Within HSE, NaInSeS (R3m) is found to have a calculated smallest direct band-gap energy Eg,dir of 2.33 eV.

MgP₈Te (P2₁/m) was studied in HSE, where its calculated smallest direct band-gap energy Eg,dir equals 0.88 eV and its calculated band gap including spin-orbit coupling equals 0.87 eV.

SnGa₃KP₄ (P3m1) was studied in HSE, where its calculated smallest direct band-gap energy Eg,dir equals 1.64 eV.

Within HSE, ZrO₂ (Pbca) is found to have a calculated smallest direct band-gap energy Eg,dir of 5.44 eV. In experiments on ZrO2 (monoclinic, P21/c), the smallest direct gap is 5.3 eV (electron energy loss spectroscopy).

Pt₅Pd₃Se₈ (Pmmm) was studied in HSE, where its calculated smallest direct band-gap energy Eg,dir equals 0.40 eV, its calculated band gap including spin-orbit coupling equals 0.47 eV, its mass per unit volume equals 9.21 g/cc and its energy above the lowest-energy combination of other phases equals 6 meV/atom.

Pb₂Te₃ (C2/c) was studied in HSE, where its calculated smallest direct band-gap energy Eg,dir equals 0.83 eV.

Within HSE, MgBeSe2 (I-42d) is found to have a calculated smallest direct band-gap energy Eg,dir of 3.62 eV and a calculated band gap including spin-orbit coupling of 3.49 eV.

ordered Mg₀.₇₅Cd₀.₂₅Po (Pmn2₁) was studied in HSE, where its calculated smallest direct band-gap energy Eg,dir equals 1.47 eV.

Within HSE, GaN₃ (P-43m) is found to have a calculated smallest direct band-gap energy Eg,dir of 4.42 eV, a calculated band gap including spin-orbit coupling of 4.39 eV, a mass per unit volume of 0.55 g/cc and an energy above the lowest-energy combination of other phases of 888 meV/atom.

Within HSE, orthorhombic W₃Sc₂O₁₂ is found to have a calculated smallest direct band-gap energy Eg,dir of 5.87 eV.

SrPo (Fm-3m) was studied in HSE, where its calculated smallest direct band-gap energy Eg,dir equals 2.40 eV.

Cr₂SrO₄ (Pnma) was studied in HSE, where its calculated smallest direct band-gap energy Eg,dir equals 4.50 eV.

Within r²SCAN+rVV10, Zn₂AsN₃ (Cmc2₁) is found to have a calculated smallest direct band-gap energy Eg,dir of 2.12 eV.

SiBCP (P3m1) was studied in HSE, where its calculated smallest direct band-gap energy Eg,dir equals 3.44 eV and its mass per unit volume equals 3.05 g/cc.

Within HSE, ZrBa₂Rb₂Sb₂Te₂ (C2/c) is found to have a calculated smallest direct band-gap energy Eg,dir of 1.73 eV.

Within HSE, BiDy₃Cs₄Se₂S₆ (R-3m) (remark: 4f levels left out) is found to have a calculated smallest direct band-gap energy Eg,dir of 3.19 eV.

Within HSE, SnTe₂O₆ (P2₁/c) is found to have a calculated smallest direct band-gap energy Eg,dir of 4.98 eV.

calcite-type ScBO3 (R-3c) was studied in HSE, where its calculated smallest direct band-gap energy Eg,dir equals 6.30 eV.

SnO₂ (C2/m) was studied in HSE, where its calculated smallest direct band-gap energy Eg,dir equals 2.95 eV. Experiment gives SnO2 (rutile, P42/mnm) a band gap of 3.7 eV (0 K).

KBaTiNbO6 (Pm) was studied in HSE, where its calculated smallest direct band-gap energy Eg,dir equals 3.67 eV and its calculated band gap including spin-orbit coupling equals 3.66 eV.

CdAs₂ (Pna2₁) was studied in HSE, where its calculated smallest direct band-gap energy Eg,dir equals 1.61 eV.

Ta₂PbO₆ (R-3m) was studied in r²SCANh, where its calculated smallest direct band-gap energy Eg,dir equals 4.52 eV, its calculated band gap including spin-orbit coupling equals 4.28 eV, its mass per unit volume equals 9.11 g/cc and its energy above the lowest-energy combination of other phases equals -3 meV/atom.

Within HSE, TiAl₂O₅ (Pnnm) is found to have a calculated smallest direct band-gap energy Eg,dir of 5.67 eV, a mass per unit volume of 3.24 g/cc and an energy above the lowest-energy combination of other phases of 89 meV/atom. Experiment gives TiAl2O5 (α, orthorhombic) a density of 3.68 g/cm³.

Mg2CdAs2 (I41/acd) was studied in HSE, where its calculated smallest direct band-gap energy Eg,dir equals 1.36 eV.